When the gas-phase abstraction Ru(C2H5)Cp(CO)2 + CH3 → Ru(CH3CH)Cp(CO)2 + CH4 is calculated with transition-state theory with Eckart tunneling on PBE0-D3(BJ)//ωB97X-D3(BJ) (remark: not checked against measurements), the log10 rate constant (cm3 molecule-1 s-1, 100 °C, high-P limit) is -15.7, the log10 rate constant (cm3 molecule-1 s-1, 200 °C, high-P limit) is -15.2, the log10 rate constant (cm3 molecule-1 s-1, 300 °C, high-P limit) is -14.9 and the log10 rate constant (cm3 molecule-1 s-1, 400 °C, high-P limit) is -14.6.

We ran r2SCAN ΔSCF on an O atom (of a hydroxyl; neighbours In at 2.08 Å (which has 6 O), In at 2.16 Å (5 O); H at 0.981 Å; 0.98 Å from the defect) at interstitial H (charge -1; as a hydroxyl; nearest metals Ga at 2.4 Å, Ga at 2.4 Å, In at 2.6 Å, In at 2.7 Å and In at 2.9 Å) in amorphous InGaZnO4 cooled from the melt at 3 K/ps (remark: a learned potential made the glass; metals trap two of the electrons, and in HSE06 such forms are almost never as stable as charge +1; without the cell's charged background, about 0.2 eV higher per unit of positive charge) and found that its O 1s core-level shift (CLS) from the mean O binding energy in the pristine film is 0.85 eV.

We ran GGA-PBEsol on CsCl-type MgRh (Pm-3m) and found that its a is 3.083 Å. As measured, it has a = 3.099 Å (diffraction).

We ran HSE06 + transition-state theory with a kT/h prefactor on regular hafnium-oxygen bond near the interface of amorphous HfO2 on amorphous In3GaZn2O8 (1.7 Å into the amorphous HfO2 from interface 2, total charge 0, reaction: Hf-O + H2 → Hf-H + H-O) (remark: one path at one site in one model; not checked against measurements) and found that its log10(k_forward [s⁻¹]), ZPE included, at 125 °C is -1.5, its log10(k_forward [s⁻¹]), ZPE included, at 400 °C is 4.6, its log10(k_rev/s⁻¹) with zero-point energy correction at 125 °C is 6.9 and its log10(k_rev/s⁻¹) with zero-point energy correction at 400 °C is 9.6.